Crystal & Symmetry & System & Theory & Remark & Computed widest band gap in the vicinity of the Fermi level [eV] & Computed ε(lowest unoccupied) − ε(highest occupied) [eV] & observed \\
\hline
Ba₃SrO₄ & Cmmm & point defect S_O (next to 4 Ba and 2 Sr), doped with 12.5% sulfur & PBEsol & - & 1.992 & 1.992 & - \\
Al2SiO5 & Pnnm & - & HISS & - & 8.011 & 8.011 & band gap = 9.2 eV (andalusite, 300 K, normal-incidence specular reflectance) \\
InAl2NP2 & Imm2 & neutral P vacancy, 30-atom cell & PBEsol & doubtful: the moment doesn't fit the electron count, so bands are partly filled on this k-mesh & 0.785 & 0.000 & - \\
reidite (ZrSiO₄) & I4₁/a & point defect Sb_Zr, on 1 of 4 sublattice sites & r2SCAN & doubtful: the moment doesn't fit the electron count, so bands are partly filled on this k-mesh & 2.203 & 0.000 & undoped ZrSiO4 (I41/amd): band gap = 7.1 eV (estimate from synchrotron-excited luminescence spectra) \\
ZrSn₃S₅Se₃ & P3m1 & - & HSE06+D3(BJ) & - & 1.367 & 1.367 & - \\
K₂Pb₂Ge₂O₇ & P3̄ & point defect Ba_K, on 1 of 6 sublattice sites & HSE06 & - & 4.009 & 0.000 & - \\
As₂OS₂ & P1 & point defect Asᵢ×, supercell of 30 atoms & HSE06+D3(BJ) & - & 1.195 & 0.000 & - \\
Ba₂Ag₂S₂Se & P1̄ & point defect Te_S, on 1 of 10 sublattice sites & M08-SO & - & 3.761 & 3.761 & - \\
Al₂AsSb & P3m1 & - & r2SCAN & - & 0.923 & 0.923 & - \\
MgZn₃SeTe₃ & Pmm2 & point defect Zn_Mg×, supercell of 32 atoms & PBEsol & - & 1.190 & 1.190 & - \\
TiSn₂S₂Se₄ & Cm & - & r²SCAN-L & - & 0.290 & 0.290 & - \\
Cd₃AsI₃ & Pm & - & optB86b-vdW+U & - & 0.884 & 0.884 & - \\